DFT results

rhombohedral strontium rhenium technetium oxide (Sr₂ReTcO₆) in R-3, transition: Curie | r2SCAN linear response, mean field | mean-field Curie temperature by linear response: 1260 K
triclinic lead praseodymium iodide (Pb₂PrI₇) in P-1 | r2SCAN+rVV10 (remark: 4f moments left out) | net magnetic moment: 0.0 μB/atom
rhombohedral lead tungsten oxide (Pb₃WO₆) in R3 | DFT-r2SCAN | density: 9.41 g/cm³ | energy above competing phases: 62 meV/atom | cohesive energy: 5.04 eV/atom
NaLiAg2Cl4 in P3m1 | r2SCAN+rVV10 | density: 4.01 g/cm³ | cohesive energy: 3.17 eV/atom
tetragonal TaOF₃ in I-4 | DFT-HSE06 | theoretical least direct gap: 6.27 eV
trigonal lithium titanium sulfide (Li₂TiS₂) in P-3m1 | DFT-r2SCAN | theoretical least direct gap: 0.76 eV
orthorhombic CdCsSbTe₂S in Cmc2₁ | r2SCAN with spin-orbit coupling | valley splitting of the valence edge in r2SCAN: 34 meV
rhombohedral calcium nickel silicide (Ca₅Ni₉Si₄) in R-3m | DFT-r2SCAN | volume: 15 Å³/atom
YAuSCl2 in Pnma | DFT-r2SCAN | density: 5.30 g/cm³ | cohesive energy: 4.40 eV/atom
monoclinic rubidium iron rhenium oxide (RbFeReO₅) in C2/m | r2SCAN+U | formation energy: -1.8 eV/atom
tetragonal silver barium telluride (Ag₂BaTe₂) in I4/mmm, spin-unpolarized | r2SCAN+rVV10 | bulk modulus: 46 GPa
rhombohedral H₃OI in R3m | r2SCAN+rVV10 | density: 3.03 g/cm³ | energy above competing phases: -17 meV/atom | cohesive energy: 2.96 eV/atom
monoclinic SbICl₂F₆ in P2/c | r2SCAN+D4 | volume: 19 Å³/atom; vs experiment: SbICl2F6 (Cmce): volume 21.09 Å³/atom (diffraction)
orthorhombic intermetallic Zr₃Co in Cmcm | DFT (LDA) | net magnetic moment: 0.0 μB/atom
hexagonal intermetallic ScMgGa in P6₃/mmc | DFT-r2SCAN | formation energy: -0.4 eV/atom
tetragonal PdGeI₄ in I4/mcm | DFT-HSE06 | theoretical least direct gap: 1.25 eV
orthorhombic ThAs₂O₇ in Cmcm | DFT-PBE | formation energy: -2.0 eV/atom
orthorhombic potassium lithium lutetium phosphide (K₂LiLuP₂) in Ibam | r2SCANh | theoretical band gap: 2.3 eV
orthorhombic iron vanadium oxide (Fe₃VO₆) in Ima2 | r2SCAN+U | volume: 11 Å³/atom
monoclinic RuOF₃ in Cc | DFT-r2SCAN | formation energy: -1.6 eV/atom
tetragonal tantalum molybdenum nitride (Ta₃Mo₂N₂) in I4/mmm | DFT-r2SCAN | shear modulus: 141.6 GPa | Young's modulus: 367 GPa
orthorhombic calcium titanium oxide (CaTi₂O₄) in Cmcm, bands: r2scan, kelvin: 600 | r2SCAN+DMFT on the frontier bands at 600 K | instantaneous local moment along one axis by DMFT on the frontier bands: 0.98 μB
cubic cesium iron antimonide (CsFe₄Sb₁₂) in Im-3 | DFT-r2SCAN | density: 7.43 g/cm³ | energy above competing phases: 82 meV/atom | cohesive energy: 2.93 eV/atom | states at Fermi level: 0.35 per eV per atom
tetragonal silver beryllium telluride (Ag₂Be₃Te₄) in P-4m2 | DFT-HSE06 | theoretical least direct gap: 1.77 eV
tetragonal potassium nickel chromium fluoride (KNiCrF₆) in P4/nmm | DFT-PBE | net magnetic moment: 0.6 μB/atom
tetragonal PtRb₂Br₂Cl₃ in I4/mmm | r2SCAN+rVV10 | net magnetic moment: 0.0 μB/atom
monoclinic silver palladium bromide (AgPd₂Br₅) in C2/c | r2SCAN+rVV10 | net magnetic moment: 0.0 μB/atom
trigonal intermetallic Nb₃Mn₈Al in P3m1 | DFT-r2SCAN | density: 7.35 g/cm³ | energy above competing phases: 24 meV/atom | cohesive energy: 4.13 eV/atom | states at Fermi level: 0.69 per eV per atom
monoclinic Sc₂BiSe₃Br₃ in P2₁/m | DFT-HSE06 | theoretical band gap: 2.5 eV
tetragonal cesium lanthanum iodide (CsLa₂I₅) in P4/mbm | HSE06+D3 | formation energy: -1.6 eV/atom
RbCuBr3Cl in C2 | r2SCAN+rVV10 | density: 4.01 g/cm³ | energy above competing phases: 59 meV/atom | cohesive energy: 2.74 eV/atom
orthorhombic zirconium iodide (ZrI₃) in Pmmn | r2SCAN+rVV10 | formation energy: -1.1 eV/atom; vs experiment: ZrI3 (phase not stated): formation enthalpy -397.48 kJ/mol, or -1.0299 eV/atom (298 K)